DFT results

LaLuTa<sub>2</sub>N<sub>4</sub>O<sub>2</sub> [Fmm2, no. 42]
functional: HSE06
calculated band-gap energy: 1.95 eV

Na<sub>2</sub>ZnBr<sub>2</sub>I<sub>2</sub> [P1, no. 1], keeping the Ag<sub>2</sub>ZnBr<sub>2</sub>I<sub>2</sub> lattice
functional: RS-DDH
calculated band-gap energy: 5.31 eV

MgCdHg<sub>2</sub>Te<sub>4</sub> [I-42m, no. 121]
functional: HSE06
calculated band-gap energy: 1.05 eV

Mo<sub>2</sub>CrNbN<sub>4</sub> [P-3m1, no. 164]
functional: r²SCAN
calculated band-gap energy: 0.00 eV

VReSe<sub>4</sub> [Cm, no. 8]
functional: PBEsol+DMFT
calculated band-gap energy: 0.00 eV

Hf4SnS9Se [P3m1]
functional: TASK
calculated band-gap energy: 1.38 eV

Hf<sub>2</sub>Sn<sub>3</sub>S<sub>6</sub>Se<sub>4</sub> [P3m1, no. 156], at p = 3 GPa
functional: rev-vdW-DF2
calculated band-gap energy: 0.46 eV

MgPt<sub>4</sub>PdSb [P4/mmm, no. 123], -0.75% equibiaxial strain in (001)
functional: r²SCAN
calculated band-gap energy: 0.00 eV

Ga<sub>3</sub>TeSe<sub>2</sub> [C2/m, no. 12]
functional: HSE12
calculated band-gap energy: 2.24 eV

PbHg4Te5 [I-4m2]
functional: HSE06
calculated band-gap energy: 0.55 eV

MnAlB [C2/m, no. 12], +2.4% equibiaxial strain in (001)
functional: r²SCAN
remark: doubtful: the gap is so narrow that the bands may be crossed or inverted
calculated band-gap energy: 0.07 eV

Sc<sub>3</sub>Mn<sub>2</sub>Ag [P4/mmm, no. 123]
functional: HSE06
remark: doubtful: it relaxed to a cell whose proportions differ from the given one's by over 8%
calculated band-gap energy: 0.00 eV

UReB<sub>3</sub> [P6<sub>3</sub>/mmc, no. 194], +2.4% equibiaxial strain in (0001)
functional: r2SCAN+SOC
calculated band-gap energy: 0.00 eV

Ni<sub>12</sub>AlP<sub>3</sub> [P4/mmm, no. 123]
functional: HSE06
calculated band-gap energy: 0.00 eV

CdTeMoO<sub>6</sub> [P-42<sub>1</sub>m, no. 113], +1% [110] uniaxial strain
functional: HSE06
calculated band-gap energy: 4.31 eV
observed: unstrained CdTeMoO6 (tetragonal, P-421m): band gap 3.59 eV

selenium dioxide [P2<sub>1</sub>2<sub>1</sub>2<sub>1</sub>, no. 19]
functional: B1WC
calculated band-gap energy: 4.72 eV

C<sub>12</sub>H<sub>6</sub>N<sub>2</sub>O<sub>2</sub>S<sub>2</sub> [P2<sub>1</sub>/c, no. 14], at p = 6 GPa
functional: r2SCAN0
calculated band-gap energy: 2.14 eV

Y2Mn3RuSi4 [P-4m2]
functional: HSE06
calculated band-gap energy: 0.00 eV

Co2AlInO8 [P-1], spins ferromagnetic
functional: OFR2
calculated band-gap energy: 0.00 eV

Zr<sub>2</sub>TiCo<sub>3</sub>Cu<sub>6</sub> [Fmmm, no. 69]
functional: MS-PBEl
calculated band-gap energy: 0.00 eV

NbMo<sub>4</sub> [C2/m, no. 12]
functional: TM
calculated band-gap energy: 0.00 eV

Mg<sub>2</sub>Fe<sub>3</sub>In [R-3m, no. 166]
functional: HSE06
calculated band-gap energy: 0.00 eV

KMnBiCl<sub>6</sub> [P312, no. 149], AFM, alternating (10-10) planes
functional: HSE06
calculated band-gap energy: 4.76 eV

Ba<sub>3</sub>Mg<sub>3</sub>In<sub>2</sub>Ga [P-62m, no. 189], +2% equibiaxial strain in (11-20)
functional: HSE06
calculated band-gap energy: 0.00 eV

AgCuZnSnSe<sub>4</sub> [C2, no. 5], atomic ordering with I-4 symmetry
functional: r²SCAN
remark: doubtful: the gap is so narrow that the bands may be crossed or inverted
calculated band-gap energy: 0.11 eV
observed: AgCuZnSnSe4 (alloy, I-4): band gap 1.12 eV (film)

Mg<sub>4</sub>Zn<sub>3</sub>O<sub>7</sub> [R-3m, no. 166], ordered R-3m structure with 14% unlike-atom pairs
functional: r²SCAN
calculated band-gap energy: 2.64 eV

In3AlN4 [Cm]
functional: HSE06@PBE
calculated band-gap energy: 1.33 eV

ZrNb<sub>2</sub>MoS<sub>8</sub> [Imm2, no. 44]
functional: r2SCAN+D3(BJ)
calculated band-gap energy: 0.00 eV

Zn<sub>3</sub>Se<sub>2</sub>Te [P3m1, no. 156]
functional: PBEsol
calculated band-gap energy: 0.49 eV

Sr3Al3Si2SbO14 [P321], +0.75% biaxial strain in the (0001) plane
functional: HSE06
calculated band-gap energy: 5.94 eV

HfTi3C2Se2 [P3m1]
functional: MS-PBEl
calculated band-gap energy: 0.00 eV

Bi<sub>2</sub>GeO<sub>5</sub> [Cmc2<sub>1</sub>, no. 36], -2.4% [010] uniaxial strain
functional: PBEsol
calculated band-gap energy: 2.42 eV
observed: Bi2GeO5 (orthorhombic, Cmc21): optical gap 3.35 eV (powder, nanostructure, from absorption edge near 370 nm, nanosheet microflowers, UV-vis diffuse reflectance)